DFT results

nickel (Ni) [Fm3̄m]
functional: r2SCAN meta-GGA
density of states N(E) averaged over approximately EF ± 0.2 eV: 1.267 states/eV per atom
avg. Fermi velocity vF: 3.455 10⁵ m/s
spin polarisation in the vicinity of the Fermi level: -77.59 %
largest local spin magnetic moment μ_spin: 0.752 Bohr magnetons
measured: ordered moment 0.62 μB (for Ni, neutron scattering)

Hf₂TiMoC₄ [C2/m]
functional: r2SCAN meta-GGA
density of states N(E) averaged over approximately EF ± 0.2 eV: 0.334 states/eV per atom